Computed values

VGe2 (space group P6222), -2% biaxial strain in the (0001) plane by MGGAC (remark: doubtful: the average over energy may be far from the value at the Fermi level itself, and can even change the other way) -> density of states within about 0.2 eV of the Fermi level 0.584 states/eV per atom
TiCo4Pt (space group #216), biaxially strained by -1.5% in the (111) plane, cell otherwise fixed by PBEsol -> density of states within about 0.2 eV of the Fermi level 1.526 states/eV per atom, spin polarisation near the Fermi level -66.17 %, largest spin moment on one atom 1.377 μB, magnetocrystalline anisotropy (positive for an easy axis) 0.053 meV/atom, magnetocrystalline anisotropy per volume (positive for an easy axis) 0.740 MJ/m³, orbital moment of the most magnetic element 0.048 μB
BeZnSn2As4 (space group I-4) by PET-MAD-S 1.6 (machine-learned potential) -> bulk modulus 61 GPa
MoCr2C (space group Cmcm) by PET-OMat-S (machine-learned potential) (remark: without LO-TO splitting) -> highest zone-center phonon frequency 588 cm⁻¹
ScBiS3 (space group R3c), +2% biaxial strain in the (0001) plane by r2SCAN -> volume 24.5 Å³ per atom
La3Pd4Ag4 (space group #71) by optB88-vdW (remark: doubtful: it includes the strain energy of another functional's geometry) -> formation energy -0.55 eV per atom
TaPdNi2 (space group #123), keeping the TaFeNi2 lattice by r2SCAN -> density of states within about 0.2 eV of the Fermi level 1.196 states/eV per atom, mean Fermi velocity 2.194 10⁵ m/s, spin polarisation near the Fermi level 38.93 %, largest spin moment on one atom 0.225 μB
C6H12O2 (space group #2) by r²SCAN+D3(BJ)-ATM -> calculated band gap 5.81 eV
BeZn4S3Se2 (space group #160) by PBEsol -> elastic Debye temperature 339.6 K
La6Co2Pt (space group #162) by PBEsol -> volume 30.8 Å³ per atom
Rb3TaS4 (space group #217), keeping the Rb3TaSe4 lattice by HSE03 -> calculated band gap 3.35 eV
NaClF6 (space group #148) by LDA -> calculated smallest direct gap 3.012 eV
SrAg3Ga2 (space group #191) by PET-OMat-S (machine-learned potential) -> lowest optical phonon at the zone centre (negative if imaginary) 59.75 cm⁻¹
Sr2Ni2As2N (space group C2/m), -1% uniaxial strain along [001] by r2SCAN -> lattice constant a 11.58 Å, lattice constant b 3.975 Å, lattice constant c 6.980 Å, density 5.773 g/cm³, mean distance to the nearest neighbour 2.206 Å, shortest distance from As to its first shell of neighbours 2.358 Å
SnB2VO6 (space group #148), [0001] axis strained uniaxially by -1.6% by OFR2 -> net magnetic moment 0.10 μB per atom
Ag3TeF8 (space group #21) by PBEsol -> volume 18.1 Å³ per atom
AgZrPd2 (space group #194) by r2SCAN -> calculated band gap 0.00 eV
CoPt6Ni5 (space group #71) by PET-OMat-S (machine-learned potential) -> shear modulus (Hill average) 88.18 GPa, Young's modulus (Hill average) 231.5 GPa, Poisson's ratio (Hill average) 0.312, longitudinal speed of sound in a polycrystal 4.524 km/s, transverse speed of sound in a polycrystal 2.363 km/s, elastic Debye temperature 331.8 K
Al2TeSe2 (space group #1) by HSE12 -> calculated smallest direct gap 3.308 eV
Nb4RuAlC2 (space group P-6m2) by PET-OMat-S (machine-learned potential) -> volume 14.5 Å³ per atom
γ′-Pt3Al, +2% (111) biaxial strain by LDA -> density of states within about 0.2 eV of the Fermi level 0.686 states/eV per atom, mean Fermi velocity 3.814 10⁵ m/s
BaRhPb3 (space group #107) by BEEF-vdW -> density of states within about 0.2 eV of the Fermi level 0.516 states/eV per atom
Y2Fe2CGe2 (space group C2/m) by MACE-MPA-0 (machine-learned potential) -> formation energy -0.63 eV per atom
YRh3Si2 (space group #191) by AM05 -> density of states within about 0.2 eV of the Fermi level 0.285 states/eV per atom
YSc3BN5 (space group #44) by MACE-MPA-0 (machine-learned potential) -> formation energy -1.18 eV per atom
Hf (space group #223) by HSE06 -> density of states within about 0.2 eV of the Fermi level 1.531 states/eV per atom
Mn3Sn (space group #194), pressurized to 2 GPa by HSE12s -> density of states within about 0.2 eV of the Fermi level 0.456 states/eV per atom, spin polarisation near the Fermi level -49.26 %, largest spin moment on one atom 3.869 μB [observed: Mn3Sn (P63/mmc) at ambient pressure: ordered moment = 3 μB (for Mn, by neutron diffraction)]
BaCa3Ge4O12 (space group #6), -2.4% (100) biaxial strain by PBEsol -> volume 10.5 Å³ per atom
RhCo7 (space group #187), +2.4% (11-20) biaxial strain by r2SCAN -> volume 11.5 Å³ per atom
Sr2Cu2HgO2Se2 (space group #139) by N12-SX -> calculated band gap 0.00 eV
PbSiGe2 (space group #25), +1.5% (001) biaxial strain by PET-OMat-S (machine-learned potential) -> energy relative to the unstrained cell 2.888 meV/atom, mean in-plane stress, positive in tension 1.102 GPa
Cd7Se6Te (space group #160) by Stillinger-Weber (force field) -> bulk modulus 51 GPa